Simulation summary

* GeBi₄Te₇ (space group No. 164), Y at the Bi position (YBi) (site 2 of 2), 1 of 16 replaced: MACE-MPA-0 (machine-learned potential) (remark: doubtful: it includes the strain energy of another functional's geometry) ΔE_sub -2.73 eV
* CaPdZn₁₁ (space group No. 2), neutral Zn monovacancy (VZn) (site 6 of 7), cell size N_atoms = 26: OFR2 electronic density of states near the Fermi level (within about 0.4 eV) 0.335 states/eV per atom
* zircon-type EuCrO₄, (100) facet, film thickness 3.6 Å: HSE06 calculated electronic band gap 0.31 eV
* LaPtAs (space group No. 194): PBEsol electronic density of states near the Fermi level (within about 0.4 eV) 0.378 states/eV per atom
* Ti₈C₅ (space group No. 166): r²SCAN+D3(BJ) (remark: doubtful: the average over energy may be far from the value at the Fermi level itself, and can even change the other way) electronic density of states near the Fermi level (within about 0.4 eV) 0.466 states/eV per atom
* Ca₂AgIn₈ (space group No. 123), Si at the In position (SiIn) (site 2 of 3), 1 of 32 replaced: BEEF-vdW electronic density of states near the Fermi level (within about 0.4 eV) 0.445 states/eV per atom
* TiAl5 (space group C2/m), (100) surface, 11.7 Å film: PBEsol E_surf 1.15 J/m^2
* Sb₂WO₆ (space group No. 12): r²SCAN hole conductivity effective mass (directional harmonic mean) 2.549 m_e
* Bi₃InTe₆ (space group No. 36), (010) facet, film thickness 7.6 Å: SCAN+rVV10 (remark: doubtful: it includes the strain energy of another functional's geometry) E_surf 0.25 J/m^2
* Ge (space group C2/m): HSE06 cell volume per atom 19.2 Å³/atom [measured: Ge (Fd-3m): volume = 22.63 Å³/atom (diffraction)]
* LaAg₃In₂ (space group No. 194), neutral La antisite on the In site (LaIn), cell size N_atoms = 36: HSE06 electronic density of states near the Fermi level (within about 0.4 eV) 0.328 states/eV per atom
* Ag₆Cu₃Al₂In (space group No. 12): MACE-MPA-0 (machine-learned potential) polycrystalline transverse sound velocity 1.756 km/s, Debye temperature from elastic wave velocities 232.8 K